Calculated properties

GdHO2 [P21/m] | HSE06+BSE | n(589 nm) with excitonic effects: 1.935
InBrF [C2/m] | G0W0+BSE | n(589 nm) with excitonic effects: 2.182
tetragonal bismuth(III) oxybromide | HSE06+BSE | n(589 nm) with excitonic effects: 2.713; vs experiment: BiOBr (layered BiOBr, P4/nmm): refractive index = 2.2 (nanostructure, at 1550 nm, in the basal plane, spectral ellipsometry)
orthorhombic-I zirconium(IV) oxide [Pbca], +3% shear deformation between [010] and [001] | G0W0+BSE | n(589 nm) with excitonic effects: 2.328; vs experiment: unstrained ZrO2 (phase not stated): refractive index = 2.19
CaTi2O4-type magnesium aluminium oxide, +3.6% biaxial (001) strain at constant perpendicular cell length | HSE06+BSE | n(589 nm) with excitonic effects: 1.837; vs experiment: unstrained MgAl2O4 (spinel): refractive index = 1.712 (gemstone)
K2NiF4-type dicalcium germanate | HSE06+BSE | n(589 nm) with excitonic effects: 2.021
MgAl2GeO6 [R3], lattice fixed to that of MgAl2SnO6 | HSE06+BSE | n(589 nm) with excitonic effects: 1.923
ordered MgS0.125Se0.875 [P3m1], (0001)-plane biaxial strain: -4.5% | G0W0+BSE | n(589 nm) with excitonic effects: 2.301